First-principles data

- HoV9Ge4 (I4/mcm, tetragonal): PBE formation energy -0.19 eV per atom
- W3ZrSi5 (Cm, monoclinic): LDA formation energy -0.30 eV per atom
- TiSi (Pm-3m, cubic): LDA formation energy -0.35 eV per atom [experiment: TiSi (Pnma): formation enthalpy -145 kJ/mol (direct reaction calorimetry)]
- TaNbW2 (C2/m, monoclinic): r2SCAN (remark: doubtful: it includes the strain energy of another functional's geometry) formation energy -0.03 eV per atom
- CrP (P63/mmc): PBE formation energy -0.52 eV per atom [experiment: CrP (Pnma): formation enthalpy -124 kJ/mol (give or take 0.044, at 298 K, by chemical transport)]
- SrCoPt3As6 (C2/c, monoclinic): PBE formation energy -0.58 eV per atom
- Fe2PdPt3Ni2 (Cmmm): SevenNet-0 (machine-learned potential) formation energy -0.14 eV per atom
- ZrSi3O8 (C2/m): SevenNet-0 (machine-learned potential) formation energy -2.68 eV per atom